Simulation summary

SevenNet-l3i5 (machine-learned potential) run on La2Rh4Si4ON [P4/mmm], 1 + 1 superlattice finished: GH = 31.61 GPa, Young's modulus E in the Hill approximation = 89.24 GPa, Hill-averaged Poisson ratio = 0.412, longitudinal acoustic velocity (polycrystalline average) = 5.470 km/s, vt (polycrystal) = 2.119 km/s, Debye temperature derived from elastic moduli = 281.8 K
GGA-PBEsol run on tetragonal MnNi2Pd2Cu3 [P4mm], 1/1 SL finished: formation energy = -0.04 eV per atom
GGA-PBEsol run on RhLiZnGa [P-1], 2 + 2 superlattice finished: electronic DOS in a window of about ±0.4 eV centered on the Fermi energy = 0.276 states/eV per atom
PET-OMat-S (machine-learned potential) run on B19 WIr [Pmma] finished: volume = 15.2 A^3/atom [lab value: volume = 14.78 Å³/atom (diffraction)]
r2SCAN meta-GGA run on trigonal AgCu3Au3In [P3m1], 2/2 SL (remark: doubtful: the k-mesh, or the interpolation on it, may be too coarse) finished: electronic DOS in a window of about ±0.4 eV centered on the Fermi energy = 0.270 states/eV per atom
r2SCAN+D3(BJ) run on Sc4AuCuAgCd [R-3m], 2 + 2 superlattice finished: volume = 19.1 A^3/atom
HSE06 hybrid DFT run on Rh6IrPt [P4/mmm], 1 + 1 superlattice finished: electronic DOS in a window of about ±0.4 eV centered on the Fermi energy = 0.931 states/eV per atom
HSE06 hybrid DFT run on orthorhombic ordered Al0.5In0.5Se [Pmmm], 3/3 SL finished: electronic DOS in a window of about ±0.4 eV centered on the Fermi energy = 0.208 states/eV per atom
vdW-DF3-opt2 run on NaLiTa2O6 [R3], 2 + 2 superlattice finished: average electron effective mass = 0.78 m_0
HSE06 hybrid DFT run on monoclinic HfZrTiRuN4 [Pm], 2/2 SL finished: calculated Eg = 0.00 eV
HSE06 hybrid DFT run on orthorhombic BSiGeAs [I2_12_12_1], 1/1 SL finished: volume = 16.9 A^3/atom
HSE06 hybrid DFT run on trigonal TaV5 [P-3m1] finished: calculated Eg = 0.00 eV
GGA-PBEsol run on orthorhombic Hf2TaNbSi2 [Pma2], 2/2 SL finished: electronic DOS in a window of about ±0.4 eV centered on the Fermi energy = 0.527 states/eV per atom
GGA-PBEsol run on FeNiPd3Au [Pmmm], 1 + 1 superlattice finished: net magnetization = 0.78 μB/atom
GGA-PBEsol run on trigonal U2CuAuSn2 [P-3m1], 2/2 SL finished: density ρ = 13.45 g/cc, nearest-neighbor distance averaged over all atoms = 2.790 Å, lattice parameter a = 4.944 Å, c-axis length = 11.36 Å, average distance from Cu to its 11 nearest neighbors = 3.012 Å, average distance from Au to its 11 nearest neighbors = 3.057 Å
r2SCAN+D4 run on tetragonal BaCdBiH [P4/nmm] finished: threshold energy for strong absorption (10 per micrometer) = 1.720 eV, reflectance R at λ = 589 nm = 44.34 %, index of refraction n for 589 nm light = 4.552, imaginary refractive index (589 nm) = 1.374, index of refraction n for 193 nm light = 0.892, imaginary refractive index (193 nm) = 1.659
GGA-PBEsol run on Sc2Ni8ZnAu [P-4m2], 1 + 1 superlattice finished: electronic DOS in a window of about ±0.4 eV centered on the Fermi energy = 0.897 states/eV per atom
r2SCAN meta-GGA run on Cu2C2N2SeS [P3m1], 2 + 2 superlattice finished: formation energy = 0.15 eV per atom
r2SCAN meta-GGA run on monoclinic Ni2BC [C2/m], 2/2 SL finished: average distance from B to its 2 nearest neighbors = 1.701 Å, average distance from C to its 2 nearest neighbors = 1.517 Å
EAM (force field) run on monoclinic AgPtCu2 [P2/m], 1/1 SL finished: bulk modulus K = 127 GPa
mBEEF run on hexagonal MoRuSi [P-6m2] finished: calculated Eg = 0.00 eV
DFT-LDA run on Te2Se, sheet, bilayer, parallel stacking, Te over Se finished: adhesion energy between the two layers = 0.144 J/m2
WC run on cubic Ta6RhSb [Pm-3], 1/1 SL finished: electronic DOS in a window of about ±0.4 eV centered on the Fermi energy = 1.050 states/eV per atom
DFT-LDA run on monoclinic YScC3N6 [Cm], 1/1 SL (remark: doubtful: it includes the strain energy of another functional's geometry) finished: formation energy = -1.01 eV per atom
MACE-MPA-0 (machine-learned potential) run on trigonal ScTlCu2O4 [P-3m1], 1/1 SL finished: GH = 27.75 GPa, Young's modulus E in the Hill approximation = 77.03 GPa, maximum zone-centre phonon frequency ω_max of the modelled cell = 672.8 1/cm, Hill-averaged Poisson ratio = 0.388
HSE06 hybrid DFT run on delafossite PtCoO2 finished: electronic DOS in a window of about ±0.4 eV centered on the Fermi energy = 0.062 states/eV per atom
r2SCAN meta-GGA run on TaS2, sheet, two layers, turned 180°, S over Ta finished: WF = 6.10 eV
OFR2 run on cubic V6GaIr [Pm-3], 1/1 SL (remark: doubtful: it includes the strain energy of another functional's geometry) finished: formation energy = -0.38 eV per atom
mBEEF run on triclinic In2H2SeS [P1], 1/1 SL finished: average electron effective mass = 0.32 m_0
HSE12s run on tetragonal InSn [P4/nmm], 2/2 SL finished: calculated Eg = 0.00 eV [lab value: InSn (phase not stated): band gap = 0 eV (a metal, no gap)]
HISS run on orthorhombic Er2B3C2 [Cmmm] finished: net magnetization = 0.89 μB/atom
r2SCAN meta-GGA run on tetragonal ErPdAsP [P4/nmm] finished: electronic DOS in a window of about ±0.4 eV centered on the Fermi energy = 0.857 states/eV per atom, spin polarization around the Fermi energy = -25.51 %, maximum spin magnetic moment on a single atom = 2.842 Bohr magnetons